Simulation summary

* AlBNP (#187), (0001) biaxial strain, ε∥ = +1.5%, ε⊥ = 0: PET-OMat-S+D3(BJ) (machine-learned potential) strain energy 11.36 meV atom⁻¹, average of the two in-plane principal stresses (tension taken as positive) 8.306 GPa
* hexagonal close-packed platinum: GGA-PBEsol volume per atom 15.1 Å³ per atom [experimental value: Pt (Fm-3m): volume = 15.09 Å³/atom (diffraction)]